{"formula": "Au2Ga2Sn", "sg": "P63/mmc", "case": "Al_Ga, 1 in 12", "xc": "r²SCAN+SOC", "remark": "doubtful: it includes the strain energy of another functional's geometry", "ΔE_sub [eV]": -0.37}
{"formula": "Mn4NiAuN2", "sg": "P-6m2", "xc": "SevenNet-0 (machine-learned potential)", "lowest q = 0 optical phonon frequency ν_opt (minus sign if imaginary) [cm⁻¹]": 45.76}
{"formula": "calcium monoaluminate", "sg": "P21/m", "case": "Sn_Al (site 1 of 2), 1 in 8", "xc": "DFT (LDA)", "remark": "doubtful: it includes the strain energy of another functional's geometry", "ΔE_sub [eV]": 6.91}
{"formula": "MnAl6", "sg": "Cmcm", "xc": "DFT-HSE06", "mean density of states in a window of roughly ±0.4 eV centred on EF [states/eV per atom]": 0.217}
{"formula": "Sn2Ge5", "sg": "P1", "case": "V_Sn⁰ (site 1 of 4), 28-atom cell, Sn-rich", "xc": "PET-MAD-S 1.6 (machine-learned potential)", "defect formation energy [eV]": 2.13}
{"formula": "Ti2MoAl3", "sg": "Cmmm", "case": "(100) surface, 8.1 Å film", "xc": "EAM (force field)", "γ_surf [J/m^2]": 1.26}
{"formula": "AlSiO3", "case": "film with its surfaces parallel to the (10-10) planes, about 8 Å thick (on the ordered crystal's own axes)", "xc": "N12-SX", "electron affinity [eV]": 1.59}
{"formula": "CaO4Cl2", "sg": "Ccce", "case": "isolated sheet, 2 layers", "xc": "rVV10", "average electron effective mass [m_e]": 0.69}
{"formula": "Rh5Pd", "sg": "P4/mmm", "case": "(110) surface, 3.8 Å film", "xc": "MACE-MPA-0 (machine-learned potential)", "γ_surf [J/m^2]": 2.09}
{"formula": "SrZn3", "sg": "Pmmn", "case": "Mg_Zn (site 1 of 2), 4.17% Mg", "xc": "DFT-HSE06", "mean density of states in a window of roughly ±0.4 eV centred on EF [states/eV per atom]": 0.410}
{"formula": "orthorhombic SrCuO2", "case": "Co_Cu, 1 in 8", "xc": "r²SCAN+rVV10", "remark": "doubtful", "mean density of states in a window of roughly ±0.4 eV centred on EF [states/eV per atom]": 0.175, "DOS spin polarization near EF [%]": -7.95, "cell spin magnetic moment [μ_B]": 1.93}
{"formula": "Ca3Y3AgS8", "sg": "R-3m", "case": "Ag_Y⁰, 30-atom cell", "xc": "SOGGA11-X", "calculated E_LUMO − E_HOMO [eV]": 1.930}
{"formula": "V5W4Cr", "sg": "P4/mmm", "case": "(110) surface, 4.3 Å film", "xc": "DFT-PBEsol", "γ_surf [J/m^2]": 3.22}
{"formula": "BaMo2F8", "sg": "Immm", "case": "(010) surface, 4.2 Å film", "xc": "DFT-HSE06", "remark": "not the ground state", "electron affinity [eV]": 2.79}
{"formula": "yttrium vanadate", "sg": "I41/amd", "case": "Nb_Y, 1 in 6", "xc": "DFT (LDA)", "remark": "doubtful: it includes the strain energy of another functional's geometry", "ΔE_sub [eV]": 4.76}
{"formula": "anhydrous magnesium oxalate", "sg": "P21/c", "xc": "TASK", "calculated largest energy gap near the Fermi level [eV]": 4.281, "calculated E_LUMO − E_HOMO [eV]": 4.281}
{"formula": "lanthanum gallium oxide", "sg": "Imma", "xc": "DFT-r2SCAN", "volume per atom [Å³ per atom]": 11.8, "expt.": "LaGaO3 (Pnma): volume 11.78 Å³/atom (diffraction)"}
{"formula": "manganese monoselenide", "sg": "P4/nmm", "case": "Cl_Se, 1 in 16", "xc": "DFT-r2SCAN", "remark": "doubtful", "cell spin magnetic moment [μ_B]": 0.001, "maximum local spin moment [μ_B]": 4.212}
{"formula": "Bi3Te2S", "sg": "P-3m1", "case": "Al substituting for Bi (next to 3 S), 1 in 18", "xc": "DFT (LDA)", "remark": "doubtful: it includes the strain energy of another functional's geometry", "ΔE_sub [eV]": -0.54}
{"formula": "Zr4CoPd", "sg": "P4/mcc", "case": "(101) surface, 6.2 Å film", "xc": "r²SCAN+rVV10", "calculated VBM–CBM gap [eV]": 0.00}
{"formula": "Pr2O2Te", "sg": "I4/mmm", "case": "(101) surface, 7.6 Å film", "xc": "PET-OMat-S (machine-learned potential)", "γ_surf [J/m^2]": 0.77}
{"formula": "Cd4SeTe3", "sg": "Amm2", "xc": "DFT-PBEsol", "elastic-constant Debye temperature TD [K]": 165.3}
{"formula": "Sc3CAs", "sg": "Cmcm", "xc": "DFT-HSE06", "mean density of states in a window of roughly ±0.4 eV centred on EF [states/eV per atom]": 0.481}
{"formula": "InSbS", "sg": "C2/m", "case": "Te_S, 1 in 12", "xc": "r²SCAN+D3(BJ)-ATM", "ΔE_sub [eV]": 0.68}
{"formula": "ordered Ge0.75Si0.25", "sg": "C2", "case": "As_Si (next to 3 Ge and 1 Si), 1 in 6", "xc": "DFT-r2SCAN", "unit-cell parameter a [Å]": 8.397, "cell length b [Å]": 8.358, "c [Å]": 6.976, "⟨d⟩ from the doped site to its 4 NNs [Å]": 2.534, "relative change in volume per atom [%]": 1.208}
{"formula": "Sc4InBiN2", "sg": "P-6m2", "xc": "PET-MAD-S 1.6 (machine-learned potential)", "lowest q = 0 optical phonon frequency ν_opt (minus sign if imaginary) [cm⁻¹]": 55.57}
{"formula": "spinel tritin tetranitride", "xc": "PET-OMAD-S+D3(BJ) (machine-learned potential)", "enthalpy of formation [eV atom⁻¹]": -0.09}
{"formula": "Cs3GaP2", "sg": "P21/c", "case": "Si_Ga (site 1 of 2), 1 in 8", "xc": "AM05", "cell spin magnetic moment [μ_B]": 0.994, "maximum local spin moment [μ_B]": 0.104}
{"formula": "CoPt4Ni", "sg": "P4/mmm", "case": "(110) surface, 3.8 Å film", "xc": "DFT-PBEsol", "γ_surf [J/m^2]": 2.46}
{"formula": "VCr5", "sg": "Cmmm", "case": "(100) surface, 12.0 Å film", "xc": "MACE-MPA-0 (machine-learned potential)", "γ_surf [J/m^2]": 3.02}
{"formula": "KBaSb", "sg": "F-43m", "case": "(110) surface, 14.4 Å film", "xc": "PET-MAD-S 1.6 (machine-learned potential)", "γ_surf [J/m^2]": 0.40}
{"formula": "Sc2Ag2SnS6", "sg": "C2/m", "xc": "DFT-PBEsol", "compression modulus [GPa]": 58}